Ge2 Mg6 Si1 (Immm) by hybrid DFT (HSE06) => V/N 21.5 Å³/atom
CaPd4P2 (calcium palladium phosphide) (P4_2/mnm) by DFT (r2SCAN) => V/N 16.0 Å³/atom
Zr2Ni3 (Cmcm) by DFT (r2SCAN) => incompressibility 142 GPa
LaGaAl3 intermetallic (I4mm) by DFT (r2SCAN) => charge-current spin polarization P_j (majority spin positive) 0.00 %, ω_p,min over all directions 4.74 eV, ħω_p (largest principal component) 5.68 eV, ρλ product 13.4 10⁻¹⁶ Ω m², resistivity × electron MFP, best axis 10.4 10⁻¹⁶ Ω m², resistivity–mean free path product along the least favorable axis 15.7 10⁻¹⁶ Ω m²
AgCu3Ga4Se8 (silver copper gallium selenide) (P1) by r2SCAN+rVV10 => V/N 22.2 Å³/atom
YMoN2 (yttrium molybdenum nitride) (Pnma) by DFT-PBEsol => density 7.56 g/cc, energy relative to competing phases -81 meV atom⁻¹, DOS at the Fermi level 0.12 per eV per atom
LiNdBi intermetallic (Pnma), (101) facet by r2SCAN+rVV10 => work function φ 3.31 eV
zinc-blende ZnS(110) slab by DD-RSH-CAM, as a correction to r2SCAN => DD-RSH-CAM ionization potential 7.20 eV, DD-RSH-CAM electron affinity 3.12 eV; vs experimental value: ionisation energy = 7.5 eV ((110) face, photoemission), electron affinity = 3.8 eV ((110) face, photoemission ionisation energy minus band gap)
Ge8 Mg16 P31 Sb1 Sn8(20-3) slab (P1) by DFT (r2SCAN) => specific surface energy 0.81 J m⁻²
HgO2 (mercury oxide) (C2/m), (111) facet by DFT (r2SCAN) (remark: perhaps lowered by a distortion) => specific surface energy 0.52 J m⁻²
Bi2O2(TeO3) (Aem2) by r2SCAN, without spin-orbit coupling, over all directions => effective mass of electrons 0.86 m_e
TiFeGe2 (titanium iron germanide) (Pbam), dilute Cd dopant by DFT (r2SCAN) => enthalpy of dissolution per Cd atom 0.78 eV, dissolution energy of cadmium at saturation 0.78 eV, Cd solute misfit volume ΔV 6.1 Å^3
Cu2 Hg1 S2 Sn1 Te2 (C2), neutral vacant copper site by r2SCAN+rVV10 => vacancy-induced Δμ_tot 0.00 μ_B
RbHCl2 (I4/mcm) by r2SCAN+rVV10 => shear modulus 8 GPa, Young modulus 21 GPa
pyrochlore In2Ir2O7(111) slab by DFT (r2SCAN) => r²SCAN adsorption energy E_ads of molecularly adsorbed H2 -0.88 eV
YIrZn2 intermetallic (Cmcm), (001) facet by DFT (r2SCAN) => specific surface energy 1.20 J m⁻²
TiRe (Pm-3m), (210) surface by DFT (r2SCAN) => specific surface energy 3.06 J m⁻²
Y11Ta5O28 (yttrium tantalum oxide) (C2/m), neutral vacant oxygen site, oxygen chemical potential at its upper limit by DFT (r2SCAN) => E_form 5.75 eV
Ti2Be2Ga intermetallic (Cmmm), (041) facet by DFT (r2SCAN) => specific surface energy 2.16 J m⁻²
SrAcTl2 intermetallic (Fm-3m) by DFT (r2SCAN) => incompressibility 38 GPa
La3FeO6 (lanthanum iron oxide) (Cmc2_1) by r2SCAN (on a learned potential's structures, which DFT didn't relax again where its forces were small, with any size correction from that potential's own relaxations) => interstitial Cu migration barrier along the lowest-energy path 0.223 eV
GdCd2Sn (P4/mmm), (112) surface by DFT (r2SCAN) => specific surface energy 0.89 J m⁻²
La3SiN (Pnma), compare: mixture by RPBE => RPBE equilibrium volume 25.85 Å³/atom, E_form (GGA-RPBE) -0.765 eV atom⁻¹, maximum local magnetic moment (RPBE) 0.00 μ_B
Ni2ZnP (nickel zinc phosphide) (Pnma), (201) facet, NSP calculation by DFT (r2SCAN) => work function φ 4.77 eV